| crystal | space group | system | experiment | theory | remark | result |
|---|---|---|---|---|---|---|
| Nb5B6 | Cmmm | under uniaxial strain of +1% in the [010] direction | - | mBEEF | - | density of states within about 0.4 eV of the Fermi level 0.284 states/eV per atom |
| Zr2WNbS8 | P3m1 | at a pressure of 0.5 GPa | - | GFN1-xTB (tight binding) | - | density of states within about 0.4 eV of the Fermi level 0.448 states/eV per atom |
| D019 Fe3Ge | P63/mmc | spins parallel | Fe3Ge (hexagonal kagome, Mn3Sn type, P63/mmc): ordered moment 2 μB (for Fe) | LDA | - | density of states within about 0.4 eV of the Fermi level 0.961 states/eV per atom; spin polarisation near the Fermi level -27.29 %; largest spin moment on one atom 2.021 μB |
| Mo5Ge3 | I4/mcm | - | - | HSEsol | - | density of states within about 0.4 eV of the Fermi level 0.497 states/eV per atom |
| AgGdMg2 | I4/mmm | - | - | PBEsol+U | - | density of states within about 0.4 eV of the Fermi level 0.486 states/eV per atom; largest spin moment on one atom 7.058 μB |
| Sn6GeC5 | P3m1 | - | - | SCAN | - | density of states within about 0.4 eV of the Fermi level 0.286 states/eV per atom |
| NbVO4 | P2_1/m | - | - | AM05 | - | density of states within about 0.4 eV of the Fermi level 0.351 states/eV per atom; spin polarisation near the Fermi level 64.20 %; largest spin moment on one atom 1.503 μB |
| Mn5B2 | C2/c | under uniaxial strain of +3% in the [010] direction | - | LDA | doubtful | density of states within about 0.4 eV of the Fermi level 1.026 states/eV per atom; spin polarisation near the Fermi level 9.90 %; largest spin moment on one atom 1.599 μB |
| SnCdPb2Te4 | Cccm | under uniaxial strain of -1.6% in the [100] direction | - | mBEEF | - | density of states within about 0.4 eV of the Fermi level 0.091 states/eV per atom |
| MoGe3S4Se4 | P3m1 | - | - | r²SCAN+rVV10 | - | density of states within about 0.4 eV of the Fermi level 0.272 states/eV per atom |
| Mg2Sn5S5Se2 | R3m | - | - | BEEF-vdW | - | density of states within about 0.4 eV of the Fermi level 0.055 states/eV per atom |
| InSbSe4 | P2/c | - | - | rVV10 | - | density of states within about 0.4 eV of the Fermi level 0.229 states/eV per atom |